DFT results

- Ir-Sn compound Ir<sub>5</sub>Sn<sub>2</sub> in P4/mmm: optB86b-vdW mean atomic volume 17 Å^3/atom
- barium tin copper selenide BaSnCuSe<sub>3</sub> in P2<sub>1</sub>/m: PBEsol mean atomic volume 26 Å^3/atom
- ZrTi3Se12 in Cm: GFN1-xTB (tight binding) (remark: doubtful) mean atomic volume 19 Å^3/atom
- Pt3Si in C2/m: HSE06 mean atomic volume 15 Å^3/atom
- V3Nb3Ge2Si in P-62m, at 10 GPa: PBEsol mean atomic volume 14 Å^3/atom
- Pt-Al-In compound PtAlIn in P4/nmm, +2.25% uniaxial deformation along [100]: rev-vdW-DF2 mean atomic volume 20 Å^3/atom
- ordered NaIn<sub>0.5</sub>Ga<sub>0.5</sub>Te<sub>2</sub> in Pmm2: PBEsol mean atomic volume 36 Å^3/atom
- yttrium chromium boride YCrB<sub>4</sub> in Cmmm: PET-OMat-S (machine-learned potential) mean atomic volume 10 Å^3/atom [measured: YCrB4 (Pbam): volume = 9.87 Å³/atom (diffraction)]